DFT results

At the PBEsol+DMFT level, BaNiSi(100) [P4/nmm, #129] (d$_{slab}$ = 4.0 Å) shows a long-time d-shell moment in the paramagnet (maximum over sites) of 0.020 μ_B and a largest instantaneous d-shell magnetic moment of 0.937 μ_B.

According to r²SCAN+rVV10, the neutral iodine vacancy (V$_{I}$) (next to 1 Zr) in CuZrI$_{6}$ [C2, #5] (32 atoms/cell) has a net magnetic moment of the simulation cell (spin only) of 3 μ_B and a highest spin magnetic moment among all atomic sites of 0.352 μ_B.

At the r2SCAN level, the neutral tin vacancy (V$_{Sn}$) in MgLaSn [I4/mmm, #139] (30 atoms/cell) shows an average outward movement of the atoms coordinating the defect site of 0.035 Å and a maximum displacement of a host atom from its unrelaxed position of 0.044 Å.

At the PBEsol level, CaNi$_{2}$In$_{2}$(010) [C2/m, #12] (d$_{slab}$ = 11.9 Å) shows a calculated energy band gap of 0.00 eV.

At the r²SCAN-L level, a silver substitutional on palladium (Ag$_{Pd}$) in LaPdP [P6$_{3}$/mmc, #194] (1 out of 8) (remark: doubtful) shows an electronic DOS in a window of about ±0.4 eV centered on the Fermi energy of 0.525 states/eV per atom.

According to r2SCAN, the neutral ruthenium vacancy (V$_{Ru}$) in RuRhCo [I4mm, #107] (27-atom supercell, referenced to the pure elements) has a formation enthalpy of 1.60 eV.

According to r2SCAN, the neutral nitrogen interstitial (N$_{i}$) in KBaTa$_{2}$O$_{6}$ [Fm$\bar{3}$m, #225] (30 atoms/cell) has a maximum displacement of a host atom from its unrelaxed position of 0.822 Å.

At the r2SCAN level, the neutral scandium vacancy (V$_{Sc}$) (site 1 of 2) in MgSc$_{4}$In$_{3}$ [Pmma, #51] (32 atoms/cell) shows an average outward movement of the atoms coordinating the defect site of -0.048 Å and a maximum displacement of a host atom from its unrelaxed position of 0.095 Å.

According to SevenNet-0 (machine-learned potential), the neutral palladium vacancy (V$_{Pd}$) (site 5 of 5) in TiPd$_{14}$Sn [P4/mmm, #123] (32-atom supercell, referenced to the pure elements) has a formation enthalpy of 1.08 eV.

At the PBE0-1/3 level, a neutral O vacancy in MgH6Cu3O6Cl2 [P-3m1] (36-atom cell) (remark: doubtful) shows a calculated largest energy gap near the Fermi level of 3.167 eV.

According to HSE12s, Sr$_{2}$CoCuP$_{2}$(11$\bar{2}$0) [P$\bar{6}$m2, #187] (d$_{slab}$ = 5.9 Å) has a highest spin magnetic moment among all atomic sites of 1.934 μ_B.

At the HSE06 level, YbIn [Pm-3m] shows an electronic DOS in a window of about ±0.4 eV centered on the Fermi energy of 0.402 states/eV per atom.

At the r2SCAN level, SrTa$_{2}$O$_{6}$ [C2/m, #12] shows a mean atomic volume of 14.7 Å³/atom. As measured, SrTa2O6 (Pnma) has a volume of 13.12 Å³/atom (diffraction).

At the HSE06 level, Au substituting for Pt in ScPtGe [Pnma] (1 in 8) shows a substitution energy of 1.41 eV.

At the r2SCAN level, neutral antisite titanium on the calcium sublattice (Ti$_{Ca}$) in CaPbTi$_{2}$O$_{6}$ [Amm2, #38] (40-atom supercell, referenced to the pure elements) (remark: doubtful: it includes the strain energy of another functional's geometry) shows a formation enthalpy of 2.73 eV.

At the r2SCAN level, InAl$_{2}$P$_{2}$Sb [Cm, #8] shows a lattice parameter along the a axis of 13.60 Å, a unit cell dimension b of 4.130 Å and a cell parameter along the c axis of 5.851 Å.

According to r2SCAN, Na substituting for Ca in Ca2Ta2O7 [Fd-3m] (1 in 8) has a net magnetic moment of the simulation cell (spin only) of 1 μ_B and a highest spin magnetic moment among all atomic sites of 0.417 μ_B.

According to HSE06, ordered HfTa$_{0.5}$Nb$_{0.5}$O$_{4}$(010) [Cmm2, #35] (d$_{slab}$ = 10.2 Å) has a calculated energy band gap of 0.00 eV.

According to N12, a neutral Li interstitial in EuCl2 [Pnma] (24-atom cell, Eu-rich) (remark: doubtful: it includes the strain energy of another functional's geometry) has a formation enthalpy of 2.00 eV.

At the PET-OMat-S (machine-learned potential) level, Ca$_{4}$Au$_{2}$Ge(10$\bar{1}$1) [R$\bar{3}$m, #166] (d$_{slab}$ = 8.6 Å) shows a surface energy σ of 0.55 J/m2.

According to r2SCAN, Ta$_{5}$Rh$_{4}$Pt(110) [P4/mmm, #123] (d$_{slab}$ = 4.0 Å) has a mean nearest-neighbour (NN) spacing of 2.627 Å, a distance between the top and bottom atomic planes of the slab of 2.314 Å and a smallest interatomic separation of 2.595 Å.

At the GAM level, Hf$_{2}$TaGe$_{2}$ [P4/mbm, #127] (remark: doubtful: it includes the strain energy of another functional's geometry) shows a formation energy from the elements of -0.65 eV atom⁻¹.

According to r²SCAN+D3(BJ)-ATM, the neutral oxygen interstitial (O$_{i}$) in YScAuAg [F$\bar{4}$3m, #216] (32 atoms/cell) has an electronic DOS in a window of about ±0.4 eV centered on the Fermi energy of 0.642 states/eV per atom.

At the r2SCAN level, Hf$_{4}$Fe$_{2}$PdPtSb$_{4}$ [I$\bar{4}$, #82] shows a bulk modulus K of 148 GPa.